Calculated properties

Crystal	Symmetry	System	Functional	Remark	Result	experiment
cubic KBa7Sc4Nb4O24	#215	neutral vacancy on the oxygen sublattice, O-rich chemical potentials	r2SCAN meta-GGA	-	ΔEf 0.2 eV	-
trigonal V2Tc	#164	-	r2SCAN meta-GGA	-	incompressibility 248 GPa	-
cubic Zr2CO (100) surface	#227	slab: large	RPBE	-	E_ads(H) from RPBE -0.25 eV	-
cubic Ni7Ge	#225	-	r2SCAN meta-GGA	-	shear modulus 95 GPa; elastic modulus 247 GPa	-
orthorhombic SmAgS2	#62	-	r2SCAN meta-GGA	-	E_form -1.5 eV/atom	-
InSn2Te2I	Cmcm	-	HSE06 hybrid DFT	-	calculated energy gap 0.1 eV	-
monoclinic Bi3SbTeSe3S4	#8	-	vdW-DF-cx	-	net magnetic moment μ 0.0 μB/atom	-
rhombohedral NbNi	#166	-	r2SCAN meta-GGA	-	shear modulus 96 GPa; elastic modulus 249 GPa	NbNi (amorphous): Young's modulus 132 GPa (298 K)
triclinic Li2Mo3Te4	#2	-	r²SCAN+rVV10	-	incompressibility 47 GPa	-
trigonal SrGe4O9	#150	-	HSE06 hybrid DFT	-	calculated minimum direct energy gap 5.21 eV	-
cubic Ca6HfO8	#225	ion: Cu, by: interstitial, directions: 1	a learned potential (on structures that it relaxed and DFT didn't)	-	MLFF-predicted migration energy Em of Cu_i along the easiest route 2.70 eV	-
Zr30In4BCBi18	Pmc21	-	r2SCAN meta-GGA	-	net magnetic moment μ 0.0 μB/atom	-
orthorhombic GeAsSe	#52	-	r²SCAN+rVV10	-	E_form -0.2 eV/atom	-
Ga2O3	Pbcn	-	G0W0 with spin-orbit coupling	-	calculated energy gap 4.8 eV	Ga2O3 (β, monoclinic): band gap 4.8 eV (approximate)
Ir6BeGa4Al	P4mm	(112) surface	DFT-LDA	-	surface energy per unit area 2.0 J/m^2	-
tetragonal lead(II) oxide (PbO)	#139	-	r2SCAN meta-GGA	-	average volume per atom 28 Å3/atom	PbO (P4/nmm): volume 19.88 Å³/atom (300 K, diffraction)
monoclinic Ta2Nb3Te4	#12	-	r2SCAN meta-GGA	-	E_form -0.4 eV/atom	-
tetragonal SnGeO4	#113	-	r2SCAN meta-GGA	-	calculated energy gap 1.8 eV	-
HgTe	P3221	-	r²SCAN+rVV10	-	E_form -0.2 eV/atom	HgTe (F-43m): formation enthalpy -33.9 kJ/mol (298 K)
orthorhombic FeInV2O8	#58	-	r²SCAN+U	-	average volume per atom 13 Å3/atom	-
orthorhombic BaAgScTe3	#63	-	the study of doping limits (r²SCAN+rVV10, against HSE06's band edges)	-	p-type pinning level E_pin − E_VBM -0.48 eV; n-type pinning energy below the CBM 0.58 eV	-
β-sodium gallate	-	-	HSE06 hybrid DFT	-	calculated energy gap 4.7 eV	-
LiPtAl2	Fm-3m	(110) surface	r2SCAN meta-GGA	-	work function φ 3.7 eV	-
Cs2Zr9C6Bi2Te2	R-3	-	r2SCAN meta-GGA	the magnetic order is undecided	maximum atomic magnetic moment μ_max 0.06 Bohr magnetons; net magnetization 0.03 T; spin polarization ratio at the Fermi energy (absolute value) 19 %	-